AlGaBN<sub>3</sub> (P3m1)
functional: MACE-MPA-0 (machine-learned potential)
enthalpy of formation: -0.75 eV per atom

GeSi<sub>11</sub> (P3m1)
functional: HSE06
calculated lowest direct band-gap energy E<sub>dir</sub>: 2.105 eV

ordered SnS<sub>1.25</sub>Se<sub>0.75</sub> (Cm), Cm ordering, 33% unlike pairs
functional: PBE+D3(BJ)
remark: doubtful
effective mass of electrons: 0.31 mₑ

KLaSn2O6 (Amm2), -1% biaxial strain in the (010) plane
functional: PBEsol
effective mass of electrons: 0.18 mₑ

Cu6P3As (R-3m)
functional: PET-OMat-S (machine-learned potential)
average volume per atom: 16.0 Å3/atom

ordered Ga<sub>0.5</sub>Al<sub>0.5</sub>N (Pmn2<sub>1</sub>), (001) plane strained biaxially by -0.8%
functional: PBE
effective mass of electrons: 0.25 mₑ

SnSi<sub>2</sub>Ge<sub>3</sub> (Cc), (001) plane strained biaxially by +1.5%
functional: r2SCAN
lattice constant a: 7.112 angstrom
cell length b: 12.34 angstrom
length of lattice vector c: 6.975 angstrom
mass per unit volume: 4.524 g/cm3
average distance from each atom to its closest neighbor: 2.450 angstrom
d<sub>min</sub>(Sn–first shell): 2.606 angstrom

MnFe3B4 (Pm)
functional: PET-OMat-S (machine-learned potential)
Voigt–Reuss–Hill shear modulus: 148.8 GPa
isotropic Young's modulus in the Voigt–Reuss–Hill (VRH) scheme: 369.5 GPa

CdSe (Fm-3m)
functional: PBE
bulk elastic modulus: 61 GPa
expt.: bulk modulus = 74 GPa (6-coordinate, high-pressure phase)

GeSiCSn (Pmm2), P = 16 GPa
functional: LDA
DOS within ~0.2 eV of E<sub>F</sub>: 0.231 states/eV per atom
average electron speed at the Fermi level: 8.982 10⁵ m/s

nitratine (NaNO3) (R-3c), at 6 GPa
functional: PBE
remark: without LO-TO splitting
highest Γ-point phonon frequency: 1415 cm-1
expt.: NaNO3 (R-3c): highest zone-centre phonon = 1384 cm⁻¹ (powder, film, micro-Raman)

ordered Sn<sub>0.25</sub>Ge<sub>0.375</sub>Si<sub>0.375</sub> (P3m1), P = 2 GPa
functional: B3PW91
calculated E<sub>g</sub>: 0.00 eV